First-principles data

DFT-r2SCAN run on tetragonal CoRu4Si in P4/mmm finished: bulk elastic modulus = 280 GPa
DFT-r2SCAN run on cubic strontium scandate in Fd-3m finished: bulk elastic modulus = 138 GPa
DFT-r2SCAN run on tetragonal Ni2PdSe2 in I4/mmm finished: bulk elastic modulus = 103 GPa
r2SCAN+rVV10 run on ikunolite (Bi4S3) finished: bulk elastic modulus = 37 GPa
r2SCAN+rVV10 run on tetragonal Ba5Sb2O2 in P4/mmm finished: bulk elastic modulus = 42 GPa
DFT-PBEsol run on rhombohedral Ni3InSnSe2 in R-3m finished: bulk elastic modulus = 90 GPa
DFT-PBEsol run on cubic Mg6SiO8 in Fm-3m finished: bulk elastic modulus = 149 GPa
DFT-r2SCAN run on α-ThSi2-type lanthanum disilicide in I41/amd finished: bulk elastic modulus = 82 GPa
r2SCAN+rVV10 run on tetragonal In2SeS2 in I41md finished: bulk elastic modulus = 21 GPa
DFT-r2SCAN run on Ca7Sb3N2 in I4/mmm finished: bulk elastic modulus = 55 GPa
DFT-r2SCAN run on tetragonal Li2CdSnS4 in I-4 finished: bulk elastic modulus = 39 GPa
DFT-r2SCAN run on tetragonal cerium(IV) germanate in I41/amd finished: bulk elastic modulus = 162 GPa
DFT-r2SCAN run on Sc2SbTe in P-6m2 finished: bulk elastic modulus = 68 GPa
DFT-r2SCAN run on monoclinic rhodium diarsenide in P21/c finished: bulk elastic modulus = 147 GPa
DFT-r2SCAN run on monoclinic Mn5O8 in C2/m finished: bulk elastic modulus = 161 GPa
r2SCAN+U+rVV10 run on 2H-YCuO2 in P63/mmc finished: bulk elastic modulus = 129 GPa
r2SCAN+rVV10 run on BaCaPb in Pnma finished: bulk elastic modulus = 29 GPa
DFT-r2SCAN run on tetragonal ScAsTe in P4/nmm finished: bulk elastic modulus = 70 GPa
r2SCAN+rVV10 run on monoclinic Cu2HgSnTeSe3 in Cm finished: bulk elastic modulus = 60 GPa
DFT-r2SCAN run on Dy9Al5S21 in R3 finished: bulk elastic modulus = 69 GPa
r2SCAN+U run on monoclinic magnesium iodate in P21 finished: bulk elastic modulus = 34 GPa [measured: bulk modulus 22.2 GPa (powder, high-pressure XRD)]
DFT-PBEsol run on Ba4SI3 in P2/c finished: bulk elastic modulus = 29 GPa
DFT-PBEsol run on Zr4Co2In5 in P2/m finished: bulk elastic modulus = 104 GPa
DFT-r2SCAN run on hexagonal Hf2Te in P63/mmc finished: bulk elastic modulus = 106 GPa